| formula | symmetry | system | method | remark | ρ(300 K) [μΩ-cm] | expt. |
|---|---|---|---|---|---|---|
| Al8LaMg3 | P3m1 | - | PBEsol | - | 22.0 | - |
| Al2VZr | P4/mmm | on the lattice of TiVAl2 | PBEsol | doubtful | 19.2 | - |
| HfNi2B2 | I4/mmm | - | r²SCAN | - | 13.2 | - |
| AlWMo2 | Fm-3m | - | r²SCAN | - | 19.5 | - |
| Al8HfY3 | P3m1 | on the lattice of Sc3HfAl8 | r²SCAN | - | 28.0 | - |
| Ta2WNb2C5 | P3m1 | - | r²SCAN | doubtful | 102.0 | - |
| PdNbGe | P-6m2 | - | r²SCAN | - | 50.2 | - |
| W2Ti2CN3 | Pmm2 | - | PBEsol | - | 78.0 | - |
| SnNi3 | I4/mmm | - | r²SCAN | - | 7.2 | SnNi3 (P63/mmc): resistivity = 6.5 μΩ cm (single crystal, 300 K, resistivity with current along c) |
| Pd5CdAs | P4/mmm | on the lattice of Pd5InAs | r²SCAN | - | 8.7 | - |
| SrCaAuGa | R3m | on the lattice of SrCaRhGa | PBEsol | - | 52.2 | - |
| GaAuMg2Sr | I4mm | - | PBEsol | - | 15.7 | - |
| Pd | R-3m | - | r²SCAN | - | 16.9 | Pd (fcc, Fm-3m): resistivity = 10.8 μΩ cm (273 K) |
| ScZnIn2 | P4/mmm | - | PBEsol | - | 10.3 | - |
| ZnBe5 | F-43m | - | r²SCAN | - | 9.8 | - |
| Zr2CS MAX phase | P63/mmc | -1.5% biaxial strain in the (10-10) plane | r²SCAN | - | 16.7 | unstrained Zr2CS (211 MAX phase, hexagonal, P63/mmc): resistivity = 176 μΩ cm (ceramic, 99.2% dense, 293.15 K, four-probe) |